{"formula": "KInS₂ (potassium indium sulfide)", "sg": "C2/c", "xc": "B3LYP", "unit cell dimension a [Å]": 11.298, "lattice parameter b [Å]": 11.298, "c-axis lattice parameter [Å]": 15.306, "crystallographic angle β [deg]": 100.86}
{"formula": "BaGa₄Se₇ (barium gallium selenide)", "sg": "Pc", "xc": "PBE0", "unit cell dimension a [Å]": 7.696, "lattice parameter b [Å]": 6.598, "c-axis lattice parameter [Å]": 14.944, "crystallographic angle β [deg]": 120.81, "measured": "a = 7.625, b = 6.511, c = 14.702 Å (X-ray diffraction, on the paper's own axes)"}
{"formula": "BaNaO₉P₃", "sg": "P2₁2₁2₁", "xc": "r2SCAN+D4", "unit cell dimension a [Å]": 5.719, "lattice parameter b [Å]": 11.040, "c-axis lattice parameter [Å]": 12.254, "measured": "a = 5.785, b = 11.055, c = 12.278 Å (diffraction, on the paper's own axes)"}
{"formula": "Y3Fe5O12", "sg": "Ia-3d", "xc": "PBE", "unit cell dimension a [Å]": 12.416, "measured": "a = 12.376 Å"}
{"formula": "pyrochlore Hf₂La₂O₇", "sg": "Fd-3m", "xc": "vdW-DF2", "unit cell dimension a [Å]": 11.006, "measured": "a = 10.77 Å (pyrochlore)"}
{"formula": "CaF₂ (calcium fluoride)", "sg": "Fm-3m", "xc": "r2SCAN+D4", "unit cell dimension a [Å]": 5.429, "measured": "a = 5.45 Å"}
{"formula": "Bi2CdS4", "sg": "C2/m", "xc": "BLYP", "unit cell dimension a [Å]": 13.731, "lattice parameter b [Å]": 4.135, "c-axis lattice parameter [Å]": 15.733, "crystallographic angle β [deg]": 116.06, "measured": "a = 13.12, b = 3.986, c = 14.623 Å (single crystal, 296.2 K, single-crystal X-ray diffraction, on the paper's own axes)"}
{"formula": "half-Heusler HfPdSn", "xc": "OFR2", "unit cell dimension a [Å]": 6.286, "measured": "a = 6.299 Å (diffraction)"}
{"formula": "brownmillerite Ca₂Fe₂O₅", "xc": "r2SCAN+rVV10", "unit cell dimension a [Å]": 5.403, "lattice parameter b [Å]": 14.642, "c-axis lattice parameter [Å]": 5.560, "measured": "a = 5.39, b = 14.68, c = 5.64 Å (diffraction, on the paper's own axes)"}
{"formula": "rocksalt BrRb", "sg": "Fm-3m", "xc": "optB88-vdW", "unit cell dimension a [Å]": 6.863, "measured": "a = 6.89 Å (B1)"}
{"formula": "GdScO3", "sg": "Pnma", "xc": "r2SCAN", "unit cell dimension a [Å]": 5.747, "lattice parameter b [Å]": 7.942, "c-axis lattice parameter [Å]": 5.478, "measured": "a = 5.745, b = 7.931, c = 5.481 Å (orthorhombic perovskite, Pnma setting, powder X-ray diffraction, on the paper's own axes)"}
{"formula": "orthorhombic Se₂Si", "sg": "Ibam", "xc": "LAK", "unit cell dimension a [Å]": 6.058, "lattice parameter b [Å]": 10.068, "c-axis lattice parameter [Å]": 5.907, "measured": "a = 6.003 Å (quoted from Pearson's Handbook, on the paper's own axes)"}
{"formula": "BaHgSe₂ (barium mercury selenide)", "sg": "Pmc2₁", "xc": "LAK", "unit cell dimension a [Å]": 4.458, "lattice parameter b [Å]": 15.359, "c-axis lattice parameter [Å]": 7.815, "measured": "a = 4.358, b = 14.881, c = 7.59 Å (153 K, diffraction, on the paper's own axes)"}
{"formula": "lawrencite (FeCl2)", "sg": "R-3m", "xc": "r2SCAN", "unit cell dimension a [Å]": 3.571, "c-axis lattice parameter [Å]": 18.243, "measured": "a = 3.593, c = 17.6 Å (CdCl2 type, 298 K)"}
{"formula": "Nb₅Si₃ (niobium silicide)", "sg": "I4/mcm", "xc": "RPBE", "unit cell dimension a [Å]": 6.632, "c-axis lattice parameter [Å]": 11.982, "measured": "a = 10, c = 5.07 Å (β, W5Si3 type)"}
{"formula": "corundum-type Co₄Nb₂O₉", "xc": "r2SCAN+D4", "unit cell dimension a [Å]": 5.130, "c-axis lattice parameter [Å]": 14.066, "measured": "a = 5.169, c = 14.127 Å (powder, 295 K, X-ray diffraction)"}
{"formula": "AgI₃O₉Pd", "sg": "P-1", "xc": "AM05", "remark": "it relaxed far from the starting structure", "unit cell dimension a [Å]": 7.249, "lattice parameter b [Å]": 8.944, "c-axis lattice parameter [Å]": 7.862, "α [deg]": 66.43, "crystallographic angle β [deg]": 84.79, "angle between the a and b axes [deg]": 91.33}
{"formula": "tiemannite (HgSe)", "xc": "vdW-DF2", "unit cell dimension a [Å]": 6.485, "measured": "a = 6.084 Å (cubic)"}
{"formula": "CeB₆ (cerium boride)", "sg": "Pm-3m", "xc": "AM05", "unit cell dimension a [Å]": 4.087, "measured": "a = 4.129 Å (cubic)"}
{"formula": "CsYHgSe₃ (cesium yttrium mercury selenide)", "sg": "Cmcm", "xc": "r2SCANh", "unit cell dimension a [Å]": 4.268, "lattice parameter b [Å]": 16.116, "c-axis lattice parameter [Å]": 11.112, "measured": "a = 4.223, b = 15.839, c = 10.997 Å (153 K, diffraction, on the paper's own axes)"}
{"formula": "tetragonal LaOCl", "sg": "P4/nmm", "xc": "r2SCAN+rVV10", "unit cell dimension a [Å]": 4.102, "c-axis lattice parameter [Å]": 6.896, "measured": "a = 4.12, c = 6.882 Å (298 K, X-ray powder diffraction)"}
{"formula": "In", "sg": "I4/mmm", "xc": "optB88-vdW", "unit cell dimension a [Å]": 3.313, "c-axis lattice parameter [Å]": 5.024, "measured": "a = 4.598 Å (tetragonal, 298 K, face-centred cell)"}
{"formula": "spinel CuRh2S4", "sg": "Fd-3m", "xc": "vdW-DF3-opt2", "unit cell dimension a [Å]": 9.805, "measured": "a = 9.88 Å (cuprorhodisite)"}
{"formula": "stannite Cu₂Se₄SnZn", "xc": "OFR2", "unit cell dimension a [Å]": 5.654, "c-axis lattice parameter [Å]": 11.321, "measured": "a = 5.681, c = 11.34 Å (stannite, 300 K)"}